According to HSEsol, bixbyite In₂O₃ (Ia-3) has a compression modulus of 183 GPa. When In2O3 (Ia-3) is measured, the bulk modulus is 184 GPa (powder, synchrotron XRD in diamond anvil cell at room temperature). According to DFT-HSE06, Cu₂SnS₃ (Cc) has a cell volume per atom of 20.4 Å^3/atom. Experimentally, Cu2SnS3 (Cc) has a volume of 20.06 Å³/atom (293 K, diffraction). According to DFT (LDA), full-Heusler Ni₂VSn has a cell parameter a of 5.900 angstrom. In the lab, Ni2VSn (Fm-3m) shows a = 6.035 Å (diffraction). At the BLYP level, cubic Na₂WO₄ shows a cell parameter a of 9.314 angstrom. When Na2WO4 (Fd-3m) is measured, a = 9.122 Å (cubic spinel, ceramic, 300 K, powder XRD).